First-principles data

## In<sub>3</sub>GaP<sub>4</sub> (Pmmm), at 4.5 GPa
PW91 results
cell volume per atom: 20 Å3/atom

## α-SnO
PBE+D3(BJ) results
cell volume per atom: 18 Å3/atom
experiment: volume 18.13 Å³/atom (296 K, diffraction)

## PdCo<sub>2</sub>Ni (P2<sub>1</sub>/m), +1% biaxial strain in the (100) plane
PBEsol results
cell volume per atom: 12 Å3/atom

## GeSiO<sub>4</sub> (C2), C2 order with 75% unlike pairs
PBE results
cell volume per atom: 16 Å3/atom

## FePtPdNi (Pmmm), at 16 GPa
PET-OMat-S (machine-learned potential) results
cell volume per atom: 12 Å3/atom

## Pb<sub>2</sub>ScBiO<sub>6</sub> (P4/mmm)
PBE results
cell volume per atom: 15 Å3/atom

## K<sub>2</sub>NaCl<sub>3</sub> (P-3m1), P3m1 order with 17% unlike pairs
PBE results
cell volume per atom: 29 Å3/atom

## Pb<sub>2</sub>TiRuO<sub>6</sub> (Pmm2)
PBE results
cell volume per atom: 13 Å3/atom

## La<sub>2</sub>PbTiO<sub>6</sub> (R-3), +3.6% biaxial strain in the (0001) plane
PBE results
cell volume per atom: 16 Å3/atom

## BP (P-6m2)
WC results
cell volume per atom: 10 Å3/atom
experiment: BP (F-43m): volume 11.77 Å³/atom (diffraction)

## D022 NbAl<sub>3</sub>, at 3 GPa
PET-OMAD-S (machine-learned potential) results
cell volume per atom: 15 Å3/atom

## Hf<sub>4</sub>TiN<sub>5</sub> (I4/mmm)
PET-MAD-S 1.6 (machine-learned potential) results
cell volume per atom: 11 Å3/atom